Task: estimate the r2SCAN with the coupling to phonons result for InTi3N2 (P6_3/mmc, #194) (spin-orbit: if heavy).
Answer: Sommerfeld constant from r2SCAN with any spin-orbit coupling correction included 13.22 mJ/(mol K²)

Q: What does r2SCAN+U give for Na2MgMnF6 (Pna2_1, #33)?
A: The bulk modulus B0 is 72 GPa.

Task: estimate the r2SCAN meta-GGA result for ScIrSi (Pnma, #62).
Answer: cell volume per atom 16 Å³/atom

Task: estimate the r2SCAN+rVV10, from the optical spectrum result for MgAgAu14 (P4/mmm, #123).
Answer: ωp,intra 7.46 eV

Q: What does HSE06 hybrid DFT give for K2ThCl6 (C2/c, #15)?
A: The calculated band gap is 5.3 eV.

Q: What does r2SCAN meta-GGA give for Li5Sn2 (R-3m)?
A: The cell volume per atom is 18 Å³/atom.
Experiment gives Li5Sn2 (R-3m) a volume of 18.37 Å³/atom (diffraction).

Task: estimate the r2SCAN+U, of the electrons alone, at long wavelengths result for α-WO3 (P4/ncc, #130).
Answer: linear birefringence 0.410 and refractive index 2.367
In experiments on WO3 (P21/c), the size of the birefringence is 0.42 (single crystal, 298 K, maximum birefringence, modified Chaulnes method) and the refractive index is 2.3.

Task: estimate the HSE06 hybrid DFT result for Y2GeO5 (C2/c).
Answer: cell volume per atom 14 Å³/atom
Measurements on it find a volume of 14.09 Å³/atom (300 K, diffraction).

Q: What does r2SCAN meta-GGA give for IrZnIn2 (P4_2/mnm, #136)?
A: The bulk modulus B0 is 109 GPa.

Q: What does HSE06 hybrid DFT give for HfTiO4 (Cmmm, #65)?
A: The calculated Eg (direct) is 3.95 eV and the crystallographic density Dx is 7.04 g/cm3.
Measurements on HfTiO4 (Pbcn) find a density of 7.21 g/cm³.

Q: What does r2SCAN meta-GGA give for a (210) slab of CaGeN2 (Pna2_1, #33) (remark: may be polar)?
A: The surface energy γ is 1.3 J/m^2.

Task: estimate the DD-r2SCANH with spin-orbit coupling result for Cs2HgSiTe4 (C2, #5).
Answer: calculated band gap 2.2 eV

Q: What does r2SCAN meta-GGA give for CuGe2P3 (Cc)?
A: The crystallographic density Dx is 4.37 g/cm3, the formation energy ΔEcp relative to the most competing phases is -37 meV/atom and the cohesive energy per atom is 3.78 eV per atom.
In the lab, CuGe2P3 (phase not stated) shows a density of 4.318 g/cm³.

Q: What does r2SCAN+rVV10 give for KMgHF2 (P2/m)?
A: The E_form is -2.5 eV per atom.

Q: What does r2SCANh give for ZnTa2O6 (P4_22_12, #94)?
A: The calculated band gap is 4.5 eV.
Experiment gives ZnTa2O6 (Pbcn) a band gap of 4.36 eV.

Task: estimate the Boltzmann equation in PET-MAD, on a structure that the potential relaxed and DFT didn't result for Lu2ZrS5 (C2/m, #12) (temperature: 300).
Answer: Tr(κL)/3 at 300 K (BTE, ML interatomic potential) 5.35 W/m-K, lattice thermal conductivity (LTC) along the highest-LTC direction, MLFF-based BTE, 300 K 7.96 W/m-K, lowest directional lattice thermal conductivity at 300 K from the Boltzmann transport equation with a machine-learning interatomic potential 2.50 W/m-K, lattice thermal conductivity anisotropy ratio κ_max/κ_min at 300 K (BTE, machine-learned potential) 3.19, κL,avg (300 K, isotopically pure, BTE, MLIP) 5.38 W/m-K and mean frequency-normalised phonon linewidth at 300 K from MLIP-based Boltzmann transport 2.50 %

Task: estimate the Boltzmann equation in PET-MAD, on a structure that the potential relaxed and DFT didn't result for AgGa2Si2As5 (C2) (temperature: 300, grain: 50).
Answer: Tr(κL)/3 at 300 K (BTE, ML interatomic potential) 6.24 W/m-K, lattice thermal conductivity (LTC) along the highest-LTC direction, MLFF-based BTE, 300 K 6.70 W/m-K, lowest directional lattice thermal conductivity at 300 K from the Boltzmann transport equation with a machine-learning interatomic potential 5.84 W/m-K, lattice thermal conductivity anisotropy ratio κ_max/κ_min at 300 K (BTE, machine-learned potential) 1.15, κL,avg (300 K, isotopically pure, BTE, MLIP) 6.28 W/m-K and mean frequency-normalised phonon linewidth at 300 K from MLIP-based Boltzmann transport 0.94 %

Q: What does r2SCAN meta-GGA give for Ni2Be2Si (P-4c2)?
A: The E_form is -0.1 eV per atom.

Task: estimate the r2SCAN+rVV10 result for LaCuAs (P63/mmc).
Answer: calculated band gap 0.0 eV

Q: What does TASK give for Ba2ScGaO5 (Imma, #74)?
A: The calculated min. direct gap minus Eg (TASK mGGA) is 0.00 eV.

Q: What does HSE06+D3 give for AgSi2SbAs2 (Cmc2_1, #36)?
A: The calculated band gap is 1.0 eV.

Task: estimate the HSE06 hybrid DFT result for MgZnGe2As4 (I-4, #82).
Answer: calculated band gap 1.1 eV

Q: What does r2SCAN+rVV10 give for Na2Pb2Te3 (R-3m)?
A: The total magnetic moment per atom is 0.0 μB/atom.

Task: estimate the G0W0@r2SCAN result for Ac2Te3S2 (Cmcm, #63) (start: r²SCAN).
Answer: excited-electron lifetime at 2 eV from one-shot GW 20.3 fs, electron inelastic mean free path λ at 2 eV in the G0W0 approximation 10.9 nm, G0W0 hole lifetime at 2 eV 14.4 fs, inelastic mean free path (IMFP) of 2 eV holes from G₀W₀ 7.1 nm and electron inelastic mean free path λ at 5 eV in the G0W0 approximation 1.9 nm

Q: What does HSE06 hybrid DFT give for LaZn3AlTi3O12 (R-3, #148) (remark: without LO-TO splitting)?
A: The highest Γ-point phonon frequency is 770 1/cm.

Q: What does HSE06 hybrid DFT give for YIr(BO3)2 (R-3)?
A: The calculated Eg (direct) is 4.02 eV.

Task: estimate the r2SCAN+U result for Ag2CuO4 (Pc, #7).
Answer: rigidity modulus 39 GPa and E 102 GPa

Q: What does r2SCAN+rVV10 with independent particles and HSE06's gap give for Hf2O3Se (P2_1, #4) (gap: HSE06, wavelength: 589, thickness: 500)?
A: The polarization anisotropy of the absorption onset is 0.35 eV, the abs. coeff. (589 nm) is 0.00 per μm, the photovoltaic efficiency limit for an absorber thickness of 500 nm is 0.1 %, the electronic contribution to the relative permittivity at the independent-particle level is 5.67 and the Abbe number (νd) is 21.2.

Task: estimate the r2SCAN meta-GGA result for Ba4CaTiNb2O12 (R-3m, #166).
Answer: total magnetic moment per atom 0.0 μB/atom

Q: What does r2SCAN meta-GGA give for YZrCoNiSb2 (R3m)?
A: The total magnetic moment per atom is 0.0 μB/atom.

Task: estimate the r2SCAN meta-GGA result for KMg4(PO4)3 (Pnnm, #58).
Answer: E_form -2.8 eV per atom

Q: What does r2SCAN+U give for AlTi3B6O16 (Cm, #8) (remark: the magnetic order is undecided)?
A: The total magnetic moment per atom is 0.0 μB/atom.